Computed values

formula; symmetry; case; theory; result; experiment
CsPbClF2; Amm2; -; PBEsol; "maximum longitudinal piezoelectric stress coefficient 0.51 C/m2; hydrostatic piezoelectric strain constant 3.7 pC/N; highest piezoelectric coupling k² for thickness-longitudinal vibration 4.0 %; minimum principal piezoelectric strain coefficient for a field along the polar axis -1.9 pC/N; maximum effective transverse piezoelectric coefficient e31,f 0.98 C/m2"; -
Cs2Bi2ZrO6; R-3m; -; r2SCAN; average volume per atom 21.0 Å³ per atom; -
MgPd2Sn; Fm-3m; -; r2SCAN; "ρph(300 K) along the best-conducting direction (r2SCAN) 10.11 uOhm cm; resistivity ratio of the least conductive to the most conductive direction at the r2SCAN level 1; Ziman resistivity ρe-ph at T = 77 K (r²SCAN) 2.15 uOhm cm; r2SCAN phonon-limited TCR at 300 K 0.34 % per K; τ_Drude (300 K, r2SCAN) 8.5 fs; plasma energy ħω_p (r2SCAN) 7.56 eV"; -
CaCu5-type LaCu5; -; -; r2SCAN; average volume per atom 15.5 Å³ per atom; -
LiCaAl4; R-3m; -; linear response in PBEsol; EPC constant λ 0.53; -
Li7Lu2Ir3; P4/mmm; -; r2SCAN; "density 7.50 g/cc; formation energy with respect to competing phases 67 meV/atom; cohesive energy of the solid 3.76 eV atom⁻¹; N(EF) 0.32 per eV per atom"; -
Zr2GeAsTe2; P-4m2; -; r²SCAN+rVV10; net spin moment 0.00 μB per atom; -
LiCo3MoO5; C2/c; -; r²SCAN+U; net spin moment 0.00 μB per atom; -
IrZn; P-6m2; -; PBEsol; intrinsic resistivity at 300 K 8.8 uOhm cm; -
β-Hg(IO3)2; -; -; HSE06+D3; average volume per atom 15.9 Å³ per atom; volume = 15.78 Å³/atom (diffraction)
GdMnNiB6; Imm2; -; r2SCAN; "density 6.81 g/cc; cohesive energy of the solid 5.92 eV atom⁻¹; N(EF) 0.267 per eV per atom"; -
Sr2Pd; Pnma; -; r2SCAN; net spin moment 0.00 μB per atom; -
LiCa2PdH6; P4/mmm; -; r2SCAN; ΔHf -0.53 eV atom⁻¹; -
NaSrSb; Pnma; -; HSE06+D3; net spin moment 0.00 μB per atom; -
Na2S; R3m; -; r2SCAN; calculated smallest direct gap 2.89 eV; -
Ag28O9; P-42m; wavelength: 555, thickness: 200; r²SCAN, from the optical spectrum; free-carrier plasma energy 2.35 eV; -